Calculated properties

[r2SCAN+rVV10 with HSE06 band edges] Cs3Al2Sb3 [P21/m], interstitial Sb, in the growth that favours it most: formation energy with Fermi level in mid gap = 1.74 eV
[r2SCAN+U] triclinic Nd2Co(SO4)2(TeO3)2 [P-1, No. 2], (010) slab, O-terminated, with O and O beneath, from the bulk band edges (remark: 4f levels left out): ionization potential = 6.8 eV
[r2SCAN meta-GGA] monoclinic HfZrO4 [Pc, No. 7], interstitial hydrogen atom neighboring hafnium-site titanium (H_{i}–Ti_{Hf}), compositionally ordered alloy: transition level above valence band (+2/+1) = -0.11 eV, transition level above valence band (+1/0) = 2.96 eV, transition level above valence band (0/-2) = 3.44 eV, transition level above valence band (-2/-3) = 4.29 eV
[r2SCAN meta-GGA] zinc-blende SiGe, vacancy on the germanium sublattice neighboring germanium-site tin (VGe–SnGe), compositionally ordered alloy (remark: Sn_Ge–v_Ge(0) can rearrange into a lower defect; Sn_Ge(0) can rearrange into a lower defect; v_Ge(0) can rearrange into a lower defect): binding energy (positive if they attract) (Sn_Ge(0) + v_Ge(0) → Sn_Ge–v_Ge(0)) = 0.40 eV
[r2SCAN meta-GGA] m-HfO2, hafnium-site tungsten neighboring oxygen-site sulfur (WHf–SO) (remark: S_O–W_Hf(+6) may not be converged; the host may rearrange around S_O–W_Hf(+6); a level of S_O–W_Hf may be missing): metastable transition level above valence band (+7/+6) = -0.55 eV, metastable transition level above valence band (+6/+5) = 0.87 eV
[r2SCAN meta-GGA] cubic Mg2SiO4 [Fd-3m, No. 227], (111) slab, terminated by half a plane of Mg, with 4 O beneath: filled surface states above valence top = 0.24 eV, empty surface states below conduction bottom = 2.72 eV, tensile surface stress averaged over directions = -4.6 N/m
[r2SCAN+rVV10] rhombohedral CdAlAsSe [R3m, No. 160], neutral vacancy on the aluminum sublattice (VAl), Al-rich conditions (remark: ends as Se on Al's site beside a vacancy of Se): unrelaxed formation energy = 4.94 eV, change of net moment = 1 μB
[r2SCAN meta-GGA] hexagonal GdPt2Sn [P63/mmc, No. 194]: volume = 20 Å³/atom [measured: volume = 20.15 Å³/atom (diffraction)]
[r2SCAN meta-GGA] orthorhombic YAuAl [Pnma, No. 62], (101) slab, Y2Au-terminated, with Al beneath: outer atoms move out from slab middle (Y) = -0.09 Å, outer atoms move out from slab middle (Au) = -0.33 Å
[r2SCAN with HSE06 band edges] trigonal Ba3CdTa2O9 [P-3m1, No. 164], tantalum-on-cadmium antisite (TaCd) (remark: further charges may be stable): unpaired electrons (charge +3) = 0.00, unpaired electrons (charge +2) = 1, unpaired electrons (charge 0) = 3
[r2SCAN meta-GGA] tetragonal LaRu2Ge2 [I4/mmm, No. 139], (103) slab, Ru-terminated, with Ge beneath: work function = 4.0 eV
[r2SCAN with HSE06 band edges] calcite-type ScBO3, boron-site beryllium (BeB), optimal growth conditions for forming the defect (remark: further charges may be stable): formation energy with Fermi level at valence band top (charge +1) = 2.55 eV, formation energy with Fermi level at valence band top (charge 0) = 2.25 eV, formation energy with Fermi level at valence band top (charge -1) = 3.65 eV